Computed values

At the GGA-PBEsol level, the CsAc2F7 (100) surface [Cmmm] (d_slab = 11.6 Å) shows a calculated smallest valence-to-conduction band gap at the same k-point of 5.719 eV. At the r²SCAN level, the ordered InP0.75As0.25 (11-20) surface [P3m1] (d_slab = 10.5 Å) shows a calculated smallest valence-to-conduction band gap at the same k-point of 1.509 eV. At the HSE12s level, the (100) surface of Ga2Al5N7 [C2/m] (9.1 Å film) (remark: doubtful: the cells may differ in a second way, such as a distortion that only some of them made, so their differences needn't come from the stated change) shows a calculated smallest valence-to-conduction band gap at the same k-point of 3.462 eV. According to HSE12s, the (110) surface of CsIO3 [Pmn21] (15.0 Å film) has a calculated smallest valence-to-conduction band gap at the same k-point of 4.801 eV. As measured, bulk CsIO3 (R3m) has a band gap of 4.2 eV (powder). At the DFT-LDA level, the (110) surface of CdAs2 [Pna21] (9.9 Å film) shows a calculated smallest valence-to-conduction band gap at the same k-point of 1.102 eV. At the vdW-DF3-opt1 level, the ordered Mg0.5Cd0.5Te (110) surface [Pmn21] (d_slab = 11.9 Å) shows a calculated smallest valence-to-conduction band gap at the same k-point of 1.732 eV. At the HSE level, the Sn2BiSbTe5 (010) surface [Cm] (d_slab = 12.4 Å) shows a calculated smallest valence-to-conduction band gap at the same k-point of 1.039 eV. According to HISS, a film with its surfaces parallel to the (100) planes of SrTeO4 (around 8 angstroms thick, outermost oxygen swapped out for selenium) has a calculated smallest valence-to-conduction band gap at the same k-point of 2.331 eV. At the GGA-PBEsol level, the chalcopyrite AgGaS2 (110) surface (d_slab = 4.0 Å) shows a calculated smallest valence-to-conduction band gap at the same k-point of 2.726 eV. When bulk AgGaS2 (I-42d) is measured, the band gap is 2.62 eV (298 K). According to HSE, the scheelite RbReO4 (001) surface (d_slab = 13.0 Å) has a calculated smallest valence-to-conduction band gap at the same k-point of 5.965 eV. At the HISS level, the MgZrN2 (001) surface [Pnma] (d_slab = 11.1 Å) shows a calculated smallest valence-to-conduction band gap at the same k-point of 2.950 eV. According to r²SCAN, the GaTaO4 (001) surface [C2/m] (d_slab = 19.1 Å) has a calculated smallest valence-to-conduction band gap at the same k-point of 4.356 eV. At the HSEsol level, the (100) surface of K3F2Br [Immm] (4.3 Å film) shows a calculated smallest valence-to-conduction band gap at the same k-point of 5.251 eV. According to HSEsol, the Ga3NP2 (100) surface [I-4m2] (d_slab = 7.3 Å) has a calculated smallest valence-to-conduction band gap at the same k-point of 1.307 eV. At the GGA-PBEsol level, the CdZn2S3 (010) surface [Cc] (d_slab = 11.7 Å) shows a calculated smallest valence-to-conduction band gap at the same k-point of 1.953 eV. According to HISS, the LiGaSi2O6 clinopyroxene (001) surface [C2/c] (d_slab = 9.9 Å) has a calculated smallest valence-to-conduction band gap at the same k-point of 5.093 eV. At the HSE level, the pyrite-type GeN2 (001) surface (d_slab = 4.7 Å) shows a calculated smallest valence-to-conduction band gap at the same k-point of 3.062 eV. According to TASK, CdO [P63/mmc] has a calculated smallest valence-to-conduction band gap at the same k-point of 1.241 eV. When CdO (Fm-3m) is measured, the smallest direct gap is 2.29 eV (polycrystal, optical, degenerate n-type, annealed at 1000 C, Burstein shifted, photocurrent spectroscopy). According to HSEsol, the Pb6Se5Te (10-10) surface [P-3m1] (d_slab = 3.8 Å) has a calculated smallest valence-to-conduction band gap at the same k-point of 1.279 eV. According to HSE, the CsPb2F5 (100) surface [I4/mmm] (d_slab = 11.8 Å) (remark: doubtful: the cell's symmetry or starting geometry may have kept it from a lower structure) has a calculated smallest valence-to-conduction band gap at the same k-point of 4.722 eV. At the HISS+SOC level, the La2O3 (0001) surface [R-3c] (d_slab = 10.3 Å) shows a calculated smallest valence-to-conduction band gap at the same k-point of 3.391 eV. Experiment gives La2O3 (C-form, Ia-3) an optical gap of 5.6 eV (film, onset of strong absorption, UV absorption edge). At the DFT-LDA level, the ordered In0.8Al0.2N (010) surface [Cm] (d_slab = 6.9 Å) shows a calculated smallest valence-to-conduction band gap at the same k-point of 0.677 eV. At the HISS level, a sheet of In7GaSe8 [R3m] (2 layers) shows a calculated smallest valence-to-conduction band gap at the same k-point of 2.151 eV. According to r2SCAN+rVV10, HfSnPtS6 [P312] has a calculated smallest valence-to-conduction band gap at the same k-point of 1.676 eV. According to GW (G0W0 from r2SCAN), the Sr2CaBN3 (110) surface [P4/mmm] (d_slab = 7.8 Å) has a calculated smallest valence-to-conduction band gap at the same k-point of 2.410 eV. According to HSE, the In5PAs3Sb (010) surface [Imm2] (d_slab = 8.7 Å) has a calculated smallest valence-to-conduction band gap at the same k-point of 1.257 eV. According to HSE, the (11-20) surface of CsPbTlBr6 [P312] (3.8 Å film) has a calculated smallest valence-to-conduction band gap at the same k-point of 3.058 eV. At the HSE level, the (101) surface of BaGaSbF [P4/nmm] (8.3 Å film) shows a calculated smallest valence-to-conduction band gap at the same k-point of 1.133 eV. At the HSE level, the (11-20) surface of CsLuTe2 [R-3m] (8.8 Å film) shows a calculated smallest valence-to-conduction band gap at the same k-point of 2.525 eV. According to HISS, the Al3B2As5 (100) surface [Imm2] (d_slab = 5.6 Å) has a calculated smallest valence-to-conduction band gap at the same k-point of 0.942 eV. At the r²SCAN level, a film with its surfaces parallel to the (010) planes of CuGeSiP3 (with a thickness of about 8 Å, orientation given in the ordered crystal's own axes) (remark: doubtful: the gap is so narrow that the bands may be crossed or inverted) shows a calculated smallest valence-to-conduction band gap at the same k-point of 0.198 eV. At the HSE level, the K2CuCoH6 (11-20) surface [P-3m1] (d_slab = 8.3 Å) shows a calculated smallest valence-to-conduction band gap at the same k-point of 2.282 eV.